Calculated properties

At the r²SCAN level, Sn₅Si₃ (#156) shows a density of states within about 0.2 eV of the Fermi level of 0.131 states/eV per atom.
At the r²SCAN level, Sn₃Ge₃Si₆N₁₆ (#1) (under biaxial strain of -2.25% in the (010) plane) (remark: doubtful: two programs disagree under PBEsol) shows a shortest distance from Ge to its first shell of neighbours of 1.791 Å.
According to PET-OMat-S (machine-learned potential), WSeO₆ (#4) (remark: without LO-TO splitting) has a highest zone-center phonon of 937 cm-1.
At the PBEsol+U level, Sr₂ZrSnO₆ (#38) (remark: doubtful) shows a hole mass (harmonic mean over directions) of 1.361 m_e.
At the r²SCAN level, TaVN2 (Cm) shows a volume of 11.8 Å³/atom.
At the r²SCAN level, BaCaHf₂O₆ (#99) (P4mm configuration, 33% heteroatomic pairs) (remark: doubtful: it includes the strain energy of another functional's geometry) shows a formation energy of -3.66 eV/atom.
According to GGA-PBEsol, HfVO₄ (#65) (+1.6% [100] uniaxial strain) has a density of states within about 0.2 eV of the Fermi level of 0.609 states/eV per atom, a spin polarisation near the Fermi level of 100 %, a largest spin moment on one atom of 1.022 μB, an energy relative to the unstrained cell of 2.945 meV/atom and a uniaxial stress, positive in tension of 5.307 GPa.
At the rSCAN level, cubic strontium hafnium oxide shows a lowest optical phonon at the zone centre (negative if imaginary) of 40.56 cm⁻¹.
According to GGA-PBE, CsCl-type ruthenium monosilicide has a volume of 12.7 Å³/atom.
At the GGA-PBE level, monostrontium ruthenate (SrRuO₃) (#74) (under biaxial strain of +1.5% in the (001) plane) shows a volume of 12.6 Å³/atom. Experiment gives unstrained SrRuO3 (Pnma) a volume of 12.08 Å³/atom (diffraction).
At the GGA-PBEsol level, scandium orthoarsenate (ScAsO₄) (#82) shows a volume of 22.7 Å³/atom.
At the GGA-PBEsol level, LiC (#71) shows a lattice constant a of 3.573 Å, a lattice constant b of 4.808 Å, a lattice constant c of 5.307 Å, a density of 1.381 g/cm³, a mean distance to the nearest neighbour of 1.719 Å and a shortest distance from Li to another atom of 2.180 Å. When LiC (Immm) is measured, a = 3.656, b = 4.834, c = 5.442 Å (single crystal, powder X-ray diffraction, on the paper's own axes) and the density is 1.31 g/cm³ (orthorhombic, X-ray).
According to PBE+U, Rb2LiNiF6 (Fm-3m) has a formation energy of -2.67 eV/atom.
According to GGA-PBE, Ba₆CN₂Te (#187) has a formation energy of -0.23 eV/atom.
At the MACE-MPA-0 (machine-learned potential) level, SiGe (#11) (+2% (001) biaxial strain, out-of-plane dimension fixed) shows a lowest optical phonon at the zone centre (negative if imaginary) of 91.61 cm⁻¹.
According to rigid-ion Morse (force field), TiGeO4 (Cmmm) has a volume of 9.9 Å³/atom.
At the GGA-PBEsol level, K₂OsH₅Br (#107) (remark: not the ground state) shows a calculated band gap of 0.16 eV.
At the GGA-PBEsol level, Ti₂CSi (#166) (under biaxial strain of -0.8% in the (0001) plane) shows a volume of 12.6 Å³/atom.
At the GGA-PBE level, Cs₅RbCl₆ (#10) shows a density of 3.686 g/cm³, a mean distance to the nearest neighbour of 3.573 Å, a lattice constant a of 9.315 Å, a lattice constant b of 4.164 Å, a lattice constant c of 11.79 Å and a β of the conventional cell of 108.4 °.
According to PBE+D3(BJ), SbTaAs₂Cl₂ (#156) (pressurized to 4 GPa) has a volume of 20.7 Å³/atom.
According to GGA-PBEsol, Ba₃Ti₂SnO₉ (#35) (under uniaxial strain of +2.4% in the [010] direction, other dimensions fixed) has a calculated smallest direct gap of 2.469 eV.
According to SevenNet-0+D3(BJ) (machine-learned potential), zirconium(IV) oxide (ZrO₂) (#137) has a volume of 11.5 Å³/atom. In experiments on ZrO2 (P42/nmc), the volume is 11.13 Å³/atom (diffraction).
At the mBJ level, HfSnGe₂O₈ (#35) shows a hole mass (harmonic mean over directions) of 2.086 m_e.
At the r²SCAN level, Hf₅Pt₃Si₈ (#6) shows a formation energy of -0.64 eV/atom.